DFT results

Within LDA, Ta4W4CuRu in Cmmm (remark: doubtful: it includes the strain energy of another functional's geometry) is found to have an enthalpy of formation of -0.02 eV atom⁻¹.
Within MACE-MPA-0 (machine-learned potential), Al5CoLa in P4/mmm (under 6 GPa) is found to have a volume of 17.4 Å³/atom.
Within non-SCC DFTB (tight binding), silica in P2_1 (under 16 GPa) is found to have a volume of 9.9 Å³/atom. When SiO2 (P3121) at ambient pressure is measured, the volume is 12.62 Å³/atom (diffraction).
AuCuDy2 in Fm-3m was studied in PBEsol+U, where its volume equals 21.4 Å³/atom.
Within GGA-PBEsol, ordered Ga0.2Sc0.8N in Imm2 (remark: without LO-TO splitting) is found to have a highest-frequency Γ mode without LO–TO splitting of 648 cm-1.
Within LDA, arsenopyrite-type FeAsTe (-2% uniaxial deformation along [010]) is found to have an elastic strain energy of 6.968 meV/atom and a stress along the uniaxial loading direction (positive for tension) of -6.528 GPa.
TlK2AsF6 in R3 was studied in GGA-PBEsol, where its wavenumber of the lowest-lying optical phonon at the Brillouin zone centre (negative if imaginary) equals 61.80 cm-1, its mean electronic dielectric constant ε∞ equals 2.674, its mean long-wavelength refractive index equals 1.635 and its signed birefringence (nε − nω) equals -0.029.
Sr2AsI in R-3m (+1.5% uniaxial deformation along [1-100]) was studied in CHGNet 0.3.0+D3(BJ) (machine-learned potential) (remark: without LO-TO splitting), where its highest-frequency Γ mode without LO–TO splitting equals 135 cm-1.
Au5V in P2/m ((001) in-plane biaxial strain of +0.75%) was studied in HSE, where its calculated energy band gap equals 0.00 eV.
monoclinic Cu2GeS3 in Cc (+0.75% biaxial strain in the (001) plane) was studied in PET-OMat-S (machine-learned potential), where its elastic strain energy equals 0.974 meV/atom and its average in-plane stress (tensile positive) equals 1.087 GPa.
Within r²SCAN, Ga7P5As2 in R3m (remark: doubtful) is found to have a me* of 0.21 mₑ.
Within TM, Zr5TaIr2 in P-4m2 is found to have an electronic DOS in a window of about ±0.2 eV centered on the Fermi energy of 1.108 states/eV per atom.